Calculated properties

When Sc3HfSi8(112) (Pmm2) is calculated with r²SCAN, the surface energy σ is 1.47 J/m^2.
We ran PBEsol on Li2PdAl(110) (F-43m) and found that its work function is 3.90 eV.
We ran r²SCAN on VFe (Pm-3m) (spin-unpolarized) and found that its ρ is 7.73 g/cc, its E_coh per atom is 4.52 eV per atom and its D(EF) is 2.486 per eV per atom.
We ran r²SCAN on Zn3Te2Se (Cc) and found that its formation energy is -0.65 eV per atom.
When Pr2AuP3 (Pnma) is calculated with r²SCAN, the ρ is 7.06 g/cc, the energy relative to competing phases is 35 meV atom⁻¹ and the D(EF) is 0.09 per eV per atom.
We ran a search for surface states (r2SCAN) on chalcopyrite zinc silicon diarsenide (remark: may differ on a face or cut of like energy) and found that its theoretical in-gap extent of unoccupied surface states below the bulk CBM is 0.75 eV, its theoretical band gap narrowing due to occupied surface states is 0.00 eV and its theoretical total extent of surface states into the band gap is 0.75 eV.
When Sr23MgZr4O32 (Cm) (spin-unpolarized) is calculated with r²SCAN, the ρ is 4.68 g/cc and the E_coh per atom is 5.75 eV per atom.
When Ag24Sb7AsS32 (Cm) is calculated with r2SCANh, the cell volume per atom is 24.0 Å^3/atom.
When LaY7O12 (C2/c) is calculated with r²SCAN, the depth of the hole polaron level is 1.71 eV and the EST (hole) is 0.564 eV.
We ran HSE06 on Mg2Mn2Nb2O9 (P-3c1) and found that its theoretical energy gap is 3.89 eV.
When Ta2Be3Al(0001) (P6_3/mmc) is calculated with r²SCAN, the surface energy σ is 2.56 J/m^2.
We ran r2SCAN+U on lutetium chromite (LuCrO3) (Pnma) and found that its largest local moment is 2.38 Bohr magnetons, its magnetic polarization J is 0.00 T and its energy by which FM order is favored over the best competing order is -18 meV per magnetic atom. In the lab, it shows an ordered moment of 2.76 μB (orthorhombic perovskite (GdFeO3 type), for Cr, 1.5 K, neutron powder diffraction).
When benitoite-type BaSnSi3O9(10-10) is calculated with r²SCAN (remark: may be polar), the surface energy σ is 1.52 J/m^2.
We ran r²SCAN on KMgAsO4 (P2_1) and found that its formation energy is -2.13 eV per atom.
We ran HSE06 on Al5O6(BO3) (Cmc2_1) and found that its theoretical energy gap is 6.80 eV.
We ran r2SCAN+rVV10 on 2D layered perovskite caesium antimony iodide and found that its elongation of the equilibrium crystal habit is 1, its flatness of the minimum-surface-energy crystal shape is 1.28, its percentage of total facet area from the dominant form in the equilibrium morphology is 40 %, its surface energy weighted by Wulff facet area fractions is 0.16 J/m^2, its nanoparticle formation energy (size 5 nm) is -0.972 eV per atom and its Wulff crystal sphericity is 0.90.
We ran r²SCAN on Y2CdIn (Fm-3m) and found that its net magnetization is 0.00 μB/atom.
We ran r²SCAN on the neutral V_N defect in Ti3ON3 (I-43m) and found that its vacancy-induced change in total magnetic moment is 0.00 Bohr magnetons.
When Rh2CdGe (Fm-3m) is calculated with r²SCAN, the shear modulus is 8 GPa and the tensile modulus is 24 GPa.
We ran r2SCAN+U, scaled to measurement on CaAgAsO4 (Cmcm) and found that its r2SCAN+U-derived photon energy of Mn(II) emission is 2.19 eV.
We ran r2SCAN+rVV10 on In4Se (I4/m) and found that its cell volume per atom is 25.4 Å^3/atom.
We ran r²SCAN on Ni2CoSe4 (C2/m) and found that its K0 is 85 GPa.
When interstitial O in Ti4Ge3Si (P21/m) is calculated with r²SCAN, the binding energy (BE) of one additional O atom is 1.85 eV, the change in cell volume induced by one extra oxygen atom is 9.7 Å^3 and the O-induced change in net cell magnetic moment (one atom added) is 0.00 Bohr magnetons.
When BaSnS3 (Pnma) is calculated with HSE06+D3, the theoretical energy gap is 1.73 eV.